Simulation summary

rVV10 predicts that C4H9N7 [No. 11] (at 4 GPa) has an effective mass of electrons of 2.80 m_e.
Stillinger-Weber (force field) predicts that Hg2S4SeZn3 [No. 119] has a lowest zone-center optical phonon frequency (negative if imaginary) of 43.39 cm⁻¹.
PBEsol predicts that NiPd2 [No. 12] (at 16 GPa) has a theoretical energy band gap of 0.00 eV.
Measurements on C3H5NS2 (P-1) at ambient pressure find a volume of 11.34 Å³/atom (120 K, diffraction). r2SCAN+D3(BJ) predicts that C3H5NS2 [P-1] (at 3 GPa) has a V/N of 9.5 Å3/atom.